Calculated properties

[r²SCAN] monoclinic Sc4Pt3Cu (Pm): volume = 18 Å³/atom
[r2SCAN+rVV10] vacancy-ordered double perovskite Rb2TeCl6 (Fm-3m): volume = 29 Å³/atom [measured: volume = 29.66 Å³/atom (diffraction)]